Formula & Symmetry & Case & Theory & Remark & Result & experimental value \\
\hline
BeZnSi2As4 & P-42c & neutral Zn vacancy, Zn-rich & DFT-r2SCAN & - & defect formation energy 2.8 eV & - \\
ThCu$_{2}$O$_{4}$ & I4$_{1}$/a, No. 88 & - & r²SCAN+U & - & density ρ 8.42 g/cm^3; E$_{hull}$ (compound itself excluded from the hull) 71 meV atom⁻¹ & - \\
Mo9Zn7Al20 & Fmmm & - & OFR2 & - & density ρ 5.91 g/cm^3; D(E$_{F}$) 0.19 per eV per atom & - \\
InRb$_{3}$Sb$_{2}$ & Ibam, No. 72 & - & the study of doping limits (r²SCAN+rVV10, against HSE06's band edges) & - & E$_{C}$ − E$_{F}$ at the n-type doping limit -0.11 eV & - \\
Ni$_{6}$SiO$_{8}$ & Fm-3m, No. 225 & - & r²SCAN+U & - & computed smallest direct band-gap energy E$_{g}$,dir 3.84 eV & - \\
Ni$_{12}$Sr$_{7}$Cs & P3m1, No. 156 & - & r²SCAN+rVV10 & the magnetic order is undecided & total magnetic moment per atom 0.1 μB/atom & - \\
Nb$_{18}$N$_{19}$ & P-4m2, No. 115 & (001) surface, slab: large & RPBE & - & *CO adsorption energy ΔE from RPBE -0.01 eV & - \\
B$_{3}$As$_{2}$P & Cmc2$_{1}$, No. 36 & - & DFT-r2SCAN & - & mean atomic volume 13 Å^3/atom & - \\
BiAgOS & P4/nmm, No. 129 & - & DFT-r2SCAN & - & compression modulus 86 GPa & - \\
CuNb$_{2}$ & Fmmm, No. 69 & interstitial hydrogen atom ($\mathrm{H_{i}}$) & DFT-r2SCAN & in a cell of 12 atoms & binding energy E$_{b}$ of one inserted H atom 0.41 eV; effective volume of one added hydrogen atom 2.6 Å3 & - \\
NbTaC & Pmc2$_{1}$, No. 26 & neutral vacancy on the carbon sublattice (VC), C-rich & DFT-r2SCAN & - & defect formation energy 3.3 eV & - \\
Cd$_{2}$SiO$_{4}$ (cadmium orthosilicate) & Fd-3m, No. 227 & - & DFT-r2SCAN & - & enthalpy of formation -2.0 eV/atom & - \\
Ti3Ge2N6 & R-3m & - & DFT-r2SCAN & - & compression modulus 115 GPa & - \\
Ti9Si12Se2S & F222 & - & DFT-r2SCAN & - & compression modulus 132 GPa & - \\
kappa-Mo$_{4}$Hf$_{9}$P & - & (21-30) surface & DFT-r2SCAN & - & work function 3.4 eV & - \\
AlRb$_{3}$O$_{3}$ & C2/m, No. 12 & start: HSE06 & G0W0@HSE06 with spin-orbit coupling & - & computed VBM–CBM gap 5.9 eV & - \\
ordered Cs$_{0.5}$Na$_{0.5}$Sr$_{3}$Nb$_{8}$O$_{16}$ & Pm, No. 6 & - & DFT-r2SCAN & - & mean atomic volume 14 Å^3/atom & - \\
Li$_{2}$WO$_{4}$ (lithium tungstate) & I4$_{1}$/amd, No. 141 & - & DFT-r2SCAN & - & mean atomic volume 11 Å^3/atom & volume = 10.73 Å³/atom (diffraction) \\
KGdHfO4 & Cmcm & - & DFT-r2SCAN & - & largest local moment 6.83 μB; net magnetization 0.00 T; FM stabilisation energy against the most favourable competing order -3 meV per magnetic atom & - \\
Ta3Co3GaSiAs & P212121 & (011) surface, no spin & DFT-r2SCAN & - & surface energy 2.4 J m-2 & - \\
Ba$_{4}$As$_{3}$ & I-43d, No. 220 & - & DFT-PBEsol & - & shear elastic modulus 16 GPa; modulus of elasticity in tension 41 GPa & - \\
Hg2Tl7 & P-3m1 & - & r²SCAN+rVV10 & - & density ρ 11.96 g/cm^3; E$_{hull}$ (compound itself excluded from the hull) 7 meV atom⁻¹; E$_{coh}$ 2.00 eV/atom; D(E$_{F}$) 0.41 per eV per atom & - \\
GeP$_{2}$N$_{4}$ & Pna2$_{1}$, No. 33 & - & DFT-HSE06 & - & computed smallest direct band-gap energy E$_{g}$,dir 4.27 eV; computed band gap with SOC 4.09 eV & - \\
Hf$_{3}$Rh$_{4}$Te$_{4}$ & P-43m, No. 215 & (310) surface & DFT-r2SCAN & - & surface energy 1.3 J m-2 & - \\
BiMgRb & P4/nmm, No. 129 & - & DFT-r2SCAN & - & density ρ 4.90 g/cm^3; E$_{hull}$ (compound itself excluded from the hull) -142 meV atom⁻¹; E$_{coh}$ 2.20 eV/atom & - \\
Hf$_{4}$NaN$_{5}$ & R-3m, No. 166 & - & r²SCAN+rVV10 & - & density ρ 11.10 g/cm^3; E$_{hull}$ (compound itself excluded from the hull) 22 meV atom⁻¹; E$_{coh}$ 7.00 eV/atom; D(E$_{F}$) 0.13 per eV per atom & - \\
BeSb$_{2}$ & C2/c, No. 15 & - & r²SCAN+rVV10 & - & density ρ 5.41 g/cm^3; E$_{hull}$ (compound itself excluded from the hull) 7 meV atom⁻¹; E$_{coh}$ 3.15 eV/atom & - \\
Sn$_{4}$Ga$_{5}$Lu$_{15}$ & Cmcm, No. 63 & - & DFT-r2SCAN & - & density ρ 9.56 g/cm^3; E$_{hull}$ (compound itself excluded from the hull) 0 meV atom⁻¹; E$_{coh}$ 4.49 eV/atom; D(E$_{F}$) 0.46 per eV per atom & - \\
AgLa$_{15}$O$_{24}$ & I4/m, No. 87 & - & DFT-HSE06 & - & computed smallest direct band-gap energy E$_{g}$,dir 2.57 eV; computed band gap with SOC 2.55 eV & - \\
Os$_{2}$HoB$_{2}$ & Fddd, No. 70 & - & DFT-r2SCAN & - & density ρ 13.04 g/cm^3; E$_{hull}$ (compound itself excluded from the hull) -19 meV atom⁻¹; D(E$_{F}$) 0.29 per eV per atom & - \\
LiUO$_{2}$(AsO$_{4}$)·4H$_{2}$O & P4/n, No. 85 & (001) surface & r²SCAN+rVV10 & - & semilocal electron affinity χ = E$_{vac}$ − E$_{C}$ 4.90 eV; ionization potential (semilocal DFT) 7.86 eV & - \\
Pt$_{6}$B & C2/c, No. 15 & (111) surface & DFT-r2SCAN & - & surface energy 1.7 J m-2 & - \\